Task: estimate the HSE06 result for BaZrO₃ (I4/mcm).
Answer: lattice parameter a 5.926 Å, lattice parameter c 8.387 Å, D_calc 6.236 g/cm^3 and avg. NN distance rNN 2.259 Å
Experimentally, BaZrO3 (Pm-3m) has a density of 6.26 g/cm³ (pycnometry).

Q: What does GGA-PBEsol give for Sr5TeS3Se (Cm) (remark: doubtful)?
A: The electron effective mass is 0.38 m_0.

Q: What does PET-OMAD-S+D3(BJ) (machine-learned potential) give for CdSiN₂ (I4̄2d) (pressurized to 4 GPa)?
A: The lowest zone-center optical phonon frequency (negative if imaginary) is 104.2 cm^-1, the lattice thermal conductivity (κxx + κyy + κzz)/3 at 300 K is 27.74 W/m·K, the 300 K lattice thermal conductivity (LTC) transverse to the c axis is 29.17 W/m·K, the c-axis lattice thermal conductivity at 300 K is 24.87 W/m·K and the κl,avg (300 K, no isotope scattering) is 29.54 W/m·K.

Q: What does revTPSS give for Mg₆SnPbNF (F4̄3m)?
A: The volume per atom is 17.7 Å3/atom.

Task: estimate the HSE06 result for ThSiSe (I4/mmm) (remark: without LO-TO splitting).
Answer: maximum zone-center phonon frequency (no LO-TO splitting) 326 cm^-1

Q: What does WC give for Ni₆SiSb (P4/mmm)?
A: The D(E) averaged from about 0.2 eV below to about 0.2 eV above EF is 0.546 states/eV per atom.

Q: What does r²SCAN give for L12 ZnPt₃?
A: The volume per atom is 14.8 Å3/atom.
Experimentally, it has a volume of 14.75 Å³/atom (diffraction).

Q: What does r²SCAN give for BaSr₂Tl₃S₃Cl₃ (Cm)?
A: The lattice parameter a is 7.546 Å, the b is 13.07 Å, the lattice parameter c is 8.263 Å, the D_calc is 4.828 g/cm^3, the avg. NN distance rNN is 2.989 Å and the ∠(a, c) of the conventional cell is 107.7 deg.